Simulation summary

Crystal & Space group & System & Functional & Remark & Result & measured \\
\hline
RbMg$_{3}$ZnPAs$_{2}$ & Pmm2, orthorhombic & - & HSE06 & - & calculated minimum direct energy gap 1.833 eV & - \\
tantalum vanadium carbide TaVC$_{2}$ & Pmmn, orthorhombic & - & LDA & doubtful: it includes the strain energy of another functional's geometry & E$_{f}$ -0.54 eV atom⁻¹ & - \\
zirconium vanadium carbide ZrV$_{5}$C$_{6}$ & P4/mmm, tetragonal & - & PBEsol & - & mean atomic volume 9.5 A^3/atom & - \\
MgScCu$_{2}$ intermetallic & Fm$\bar{3}$m, cubic & +2% (111) biaxial strain, out-of-plane dimension fixed & SevenNet-l3i5 (machine-learned potential) & - & energy difference ΔE with respect to the unstrained lattice 8.151 meV/atom; ⟨σ$_{∥}$⟩ (tension positive) 3.860 GPa & - \\
ε-FeSi-type NiSi & - & +2.4% uniaxial strain parallel to [001] & PBEsol & - & mean atomic volume 11.2 A^3/atom & unstrained NiSi (Pnma): volume 12.10 Å³/atom (diffraction) \\
lithium hafnium chloride Li$_{2}$HfCl$_{6}$ & P$\bar{3}$1m, trigonal & constrained to the Li$_{2}$HfBr$_{6}$ lattice & HSE06+D3 & - & calculated minimum direct energy gap 5.683 eV & - \\
AgInGa intermetallic & Ima2, orthorhombic & - & PBEsol & - & bulk modulus B 72 GPa & - \\
lanthanum bismuth oxide LaBiO$_{4}$ & C2/c, monoclinic & - & PBEsol & - & shear modulus (VRH average) 52.83 GPa; modulus of elasticity (Hill average) 138.1 GPa; Voigt-Reuss-Hill Poisson ratio ν$_{VRH}$ 0.307; longitudinal wave velocity of the polycrystalline aggregate 4.939 km s⁻¹; isotropic aggregate V$_{S}$ 2.606 km s⁻¹ & - \\
potassium cadmium phosphide K$_{4}$CdP$_{2}$ & R$\bar{3}$m, rhombohedral & - & r2SCAN+rVV10 & - & calculated band-gap energy 1.14 eV & - \\
NbCuCo$_{4}$ intermetallic & F$\bar{4}$3m, cubic & - & PBEsol & - & mean atomic volume 11.6 A^3/atom & - \\
Ca$_{2}$Pd$_{3}$Ga intermetallic & R$\bar{3}$m, rhombohedral & - & SCAN+rVV10 & - & E$_{f}$ -0.85 eV atom⁻¹ & - \\
Al$_{2}$PSb & Pmc2$_{1}$, orthorhombic & - & r2SCAN+D3(BJ)-ATM & - & mean atomic volume 24.4 A^3/atom & - \\
niobium silver carbide Nb$_{2}$AgC & R$\bar{3}$m, rhombohedral & - & SevenNet-0 (machine-learned potential) & - & shear modulus (VRH average) 42.64 GPa; modulus of elasticity (Hill average) 115.3 GPa; single-crystal elastic constant C11 198.3 GPa; single-crystal elastic constant C12 84.71 GPa; single-crystal elastic constant C13 104.7 GPa; single-crystal elastic constant C33 187.0 GPa & - \\
NbAuAl intermetallic & P$\bar{6}$m2, hexagonal & - & r²SCAN & - & calculated band-gap energy 0.00 eV & - \\
CaMgS$_{2}$O$_{8}$ & P$\bar{3}$m1, trigonal & - & MS-B86bl & - & mean atomic volume 13.0 A^3/atom & - \\
MgHgSiGeAs$_{4}$ & I$\bar{4}$, tetragonal & - & HSE06 & - & calculated band-gap energy 1.06 eV & - \\
Hf$_{4}$RhZn intermetallic & P4/mmm, tetragonal & - & r2SCAN+rVV10 & - & near-Fermi-level density of states (DOS, window half-width ≈ 0.4 eV) 0.588 states/eV per atom & - \\
Sc$_{4}$GeSe$_{2}$S & P2/m, monoclinic & - & LDA & - & E$_{f}$ -1.71 eV atom⁻¹ & - \\
barium cadmium silver silicide BaCd$_{2}$AgSi & I4mm, tetragonal & - & r²SCAN & - & near-Fermi-level density of states (DOS, window half-width ≈ 0.2 eV) 0.348 states/eV per atom; Drude plasma energy ħω_p averaged over directions 4.534 eV; free-carrier plasma energy in the ab plane 4.218 eV; intraband plasma energy for polarisation parallel to the c axis 5.107 eV; orientationally averaged ρλ figure of merit 18.32 10⁻¹⁶ Ω m²; basal-plane resistivity scaling figure of merit (ρ$_{0λ}$) 19.47 10⁻¹⁶ Ω m² & - \\
NiAs-type ScTe & - & -2% uniaxial strain parallel to [1$\bar{1}$00] & HSE06 & - & near-Fermi-level density of states (DOS, window half-width ≈ 0.2 eV) 0.524 states/eV per atom; average band velocity magnitude at E$_{F}$ 4.753 10⁵ m/s; uniaxial stress (tension positive) -1.436 GPa & - \\
CdSnSiO$_{5}$ & C2/c, monoclinic & under 16 GPa pressure & PBEsol & - & mean atomic volume 10.9 A^3/atom & - \\
In2GaAlSb3P & P1 & - & PBEsol+D3(BJ) & - & calculated band-gap energy 0.22 eV & - \\
MoRuCu & I4mm & - & PET-MAD-S 1.6 (machine-learned potential) & doubtful: the cell is unstable against strain in DFT & single-crystal elastic constant C11 192.6 GPa; single-crystal elastic constant C12 266.9 GPa; single-crystal elastic constant C13 175.7 GPa; single-crystal elastic constant C33 379.1 GPa; single-crystal elastic constant C44 98.71 GPa & - \\
NaSbSe$_{2}$ & R$\bar{3}$m, rhombohedral & (11$\bar{2}$0)-plane biaxial strain: +0.75% & Hartree-Fock & - & lowest optical-branch frequency at the BZ center (negative for an imaginary mode) -153.1 cm-1 & - \\